cubic HgAt (Fm-3m, cubic) was studied in LAK, where its volume equals 40 Å³/atom.

orthorhombic Th4N2Sb2SO (C222, orthorhombic) was studied in DFT-HSE06, where its volume equals 23 Å³/atom.

As measured, SiSe2 (Ibam) has a volume of 28.25 Å³/atom (diffraction). SiSe2 (Pa-3) was studied in DFT (LDA), where its volume equals 19 Å³/atom.

trigonal NiRhAl4 intermetallic (P3m1, trigonal) was studied in DFT-r2SCAN, where its volume equals 14 Å³/atom.

orthorhombic lanthanum tantalum sulfide La3TaS7 (Cmcm, orthorhombic) was studied in DFT-HSE06, where its calculated smallest direct gap equals 1.995 eV.

Within r2SCAN+rVV10, rhombohedral Sr2PtAl intermetallic (R3m, rhombohedral) is found to have a density of states within about 0.2 eV of the Fermi level of 0.795 states/eV per atom and a mean Fermi velocity of 4.318 10⁵ m/s.

monoclinic C2H6Br2SSe (P21/c, monoclinic) (external pressure of 0.5 GPa) was studied in DD-r2SCANH, where its calculated band gap equals 4.2 eV.

Within DFT-HSE06, tetragonal AuCu2GeTe4 (I-42m, tetragonal) (under biaxial strain of +3% in the (001) plane, other dimensions fixed) is found to have a calculated band gap of 0.0 eV.